{"compound": "barium magnesium platinum oxide (BaMgPt2O6)", "space_group": "Amm2", "method": "LDA", "conduction-band effective mass [m₀]": 1.30}
{"compound": "H6O2ICl", "space_group": "R3m", "system": "-1% biaxial strain in the (0001) plane", "method": "PET-MAD-S 1.6+D3(BJ) (machine-learned potential)", "remark": "without LO-TO splitting", "highest optical phonon frequency at Γ [cm⁻¹]": 3012}
{"compound": "ordered Ag2GeS2Te0.5Se0.5", "space_group": "Cm", "method": "PBEsol", "transverse wave speed cT in a polycrystalline solid [km/s]": 1.718, "Debye temperature (elastic) [K]": 201.5}
{"compound": "iron niobium oxide (FeNbO4)", "space_group": "Pnc2", "method": "TPSS", "remark": "not the ground state", "total magnetic moment per atom [μB/atom]": 0.83}
{"compound": "thallium vanadium fluoride (Tl2VF6)", "space_group": "Fm-3m", "system": "[111] axis strained by +1.6%, remaining dimensions unchanged", "method": "PBEsol", "mean NN distance [angstrom]": 2.107, "shortest Tl–neighbor distance in the first coordination shell [angstrom]": 3.017, "longest Tl bond length in the first coordination shell [angstrom]": 3.051}
{"compound": "Rb3TeF", "space_group": "Pm-3m", "method": "HSE06", "average volume per atom [Å³/atom]": 34.3}
{"compound": "VCoSi", "space_group": "F-43m", "method": "PBEsol", "average volume per atom [Å³/atom]": 12.8, "experimental value": "VCoSi (Pnma): volume 12.23 Å³/atom (293 K, diffraction)"}
{"compound": "YAg3P", "space_group": "P4mm", "method": "PET-MAD-S 1.6 (machine-learned potential)", "average volume per atom [Å³/atom]": 19.7}